Simulation summary

r²SCAN gives the thallium niobium oxide Tl3NbO4 (Imm2) a flatness of the Wulff polyhedron of 1.076 and a ⟨γ⟩_Wulff of 0.27 J/m^2.
HSE06 gives Bi2Ge3O9 (P63/m) an average volume per atom of 15.4 Å³ per atom. As measured, it has a volume of 14.86 Å³/atom (diffraction).
r²SCAN predicts that the strontium calcium oxide Sr3CaO4 (Cmmm) has a K0 of 98 GPa.
r²SCAN-L gives theta-Al2O3 (element: Al) a site-averaged σ_iso(²⁷Al) of 554 ppm and a spread of ²⁷Al isotropic shieldings across sites of 71 ppm.